V3MoSe2Te6 (P3m1) | LDA | largest single-site spin moment (m_max): 0.540 μB
monoclinic wolframite-type copper tungstate (P2/c) | mTASK (remark: not the ground state) | largest single-site spin moment (m_max): 0.725 μB [experiment: CuWO4 (triclinic cuproscheelite, P-1): ordered moment = 0.67 μB (for Cu)]
silver manganese indium selenide AgMnInSe3 (P1) | HSE06 | largest single-site spin moment (m_max): 4.517 μB
potassium vanadium chloride KVCl3 (P6_3/mmc) | r²SCAN (remark: not the ground state) | largest single-site spin moment (m_max): 2.607 μB
nickel gallium oxide NiGaO3 (P6_3/mmc), +0.5% biaxial strain in the (11-20) plane | HSEsol | largest single-site spin moment (m_max): 0.943 μB | strain energy per atom: -51.94 meV atom⁻¹ | mean in-plane stress (negative in compression): -6.448 GPa
RuNO2F6 (Cmmm), at 3 GPa | r2SCAN+rVV10 | largest single-site spin moment (m_max): 1.808 μB
titanium cobalt silicide Ti2CoSi (F-43m) | TASK | largest single-site spin moment (m_max): 1.682 μB
potassium gadolinium telluride KGdTe2 (R-3m), +1.6% uniaxial strain along [0001] | r2SCAN+SOC | largest single-site spin moment (m_max): 6.782 μB | highest atom-resolved orbital moment m_L in absolute value: 0.009 μB
FePO (P2_1/c) | HSE06 | largest single-site spin moment (m_max): 1.169 μB
iron titanium fluoride FeTiF6 (P-1), on the lattice of MnTiF6 | HSE06 | largest single-site spin moment (m_max): 3.618 μB
Sr2Au2NiO2Se2 (I4/mmm) | PBEsol (remark: doubtful) | largest single-site spin moment (m_max): 0.307 μB
chromium iron fluoride CrFeF6 (R-3) | r2SCAN+SOC (remark: not the ground state) | largest single-site spin moment (m_max): 4.287 μB | highest atom-resolved orbital moment m_L in absolute value: 0.027 μB
manganese molybdenum fluoride MnMoF6 (R-3) | MVS | largest single-site spin moment (m_max): 4.545 μB
osmium aluminum chloride OsAlCl6 (R-3m) | MVS (remark: not the ground state) | largest single-site spin moment (m_max): 0.830 μB
TiReSeTe3 (P3m1) | r2SCAN+rVV10 (remark: doubtful) | largest single-site spin moment (m_max): 0.368 μB
MgMn3SeTe3 (C2) | PBEsol+SOC | largest single-site spin moment (m_max): 4.108 μB | highest atom-resolved orbital moment m_L in absolute value: 0.034 μB